Task: estimate the LDA result for Hg3Sb2BrCl [P1].
Answer: average volume per atom 31.1 Å³ per atom

Task: estimate the r2SCAN result for MnRh2Al3 [P4/mmm] (+3% biaxial strain parallel to (110)).
Answer: average volume per atom 13.9 Å³ per atom

Task: estimate the PBEsol result for TiTa3Nb4 [P4/mmm].
Answer: average volume per atom 17.4 Å³ per atom

Q: What does SevenNet-l3i5 (machine-learned potential) give for ZrGa2Al [I-4m2]?
A: The average volume per atom is 17.5 Å³ per atom.

Q: What does PET-MAD-S 1.6 (machine-learned potential) give for BaPdP2 [Cmcm]?
A: The average volume per atom is 21.4 Å³ per atom.

Task: estimate the SevenNet-l3i5 (machine-learned potential) result for MgAs2O6 [P-31m] (-2.4% uniaxial strain parallel to [11-20]).
Answer: average volume per atom 10.4 Å³ per atom

Q: What does LDA give for 1T-PdSe2 [P-3m1] (+2% uniaxial strain along [0001])?
A: The average volume per atom is 18.9 Å³ per atom.
In the lab, unstrained PdSe2 (Pbca) shows a volume of 21.20 Å³/atom (diffraction).

Q: What does MS1 give for Sc6Al2CN [Fm-3m] (+1.2% uniaxial strain parallel to [111])?
A: The average volume per atom is 18.1 Å³ per atom.